Task: estimate the r²SCAN result for LiNbO3-type LiTaO3 (+1.5% isotropic strain within the (0001) plane).
Answer: strain energy 3.095 meV/atom and average of the two in-plane principal stresses (tension taken as positive) 3.520 GPa

Task: estimate the GGA-PBEsol result for SrBaNI (#164).
Answer: conduction-band effective mass 0.82 m0

Task: estimate the HSE06 result for tetragonal AgInS2.
Answer: cell volume per atom 24.8 Å^3/atom
As measured, AgInS2 (I-42d) has a volume of 24.16 Å³/atom (diffraction).

Task: estimate the rSCAN result for Al4GaP3Se3 (#25).
Answer: cell volume per atom 22.5 Å^3/atom

Q: What does PET-OMat-S+D3(BJ) (machine-learned potential) give for AlBNAs (#38)?
A: The lowest optical phonon frequency at Γ (imaginary shown as negative) is 197.0 1/cm.

Task: estimate the HSE06 result for cubic CsO4Cl (remark: without LO-TO splitting).
Answer: highest phonon wavenumber at q = 0 (without LO–TO splitting) 1111 1/cm

Q: What does PBEsol+SOC give for BaSrZnSi (R3m) (on the lattice of BaSrZnAl)?
A: The density of states N(E) averaged over approximately EF ± 0.2 eV is 0.554 states/eV per atom and the average Fermi velocity is 2.437 10⁵ m/s.

Task: estimate the SCAN+rVV10 result for SrLaNO (R3m).
Answer: calculated energy gap 1.91 eV

Task: estimate the r²SCAN result for ScNi2B2 (#15).
Answer: density 5.559 g/cm3, average nearest-neighbour interatomic distance 1.982 Å, unit-cell parameter a 8.218 Å, length of lattice vector b 4.853 Å, length of lattice vector c 6.838 Å and conventional-cell β 126.3 °

Task: estimate the r²SCAN result for Nb3Rh (Pm-3n) (+1% biaxial strain in the (111) plane).
Answer: cell volume per atom 17.2 Å^3/atom
In experiments on unstrained Nb3Rh (Pm-3n), the volume is 16.73 Å³/atom (diffraction).

Task: estimate the r²SCAN result for BaAg2GeSSe3 (#1) ([100] axis strained uniaxially by -1%).
Answer: strain energy 0.339 meV/atom and uniaxial stress (+ tensile, − compressive) -0.413 GPa

Task: estimate the vdW-DF-cx result for W2GaC (R3m) (+1.2% biaxial strain in the (0001) plane).
Answer: density of states N(E) averaged over approximately EF ± 0.2 eV 0.596 states/eV per atom and average Fermi velocity 4.843 10⁵ m/s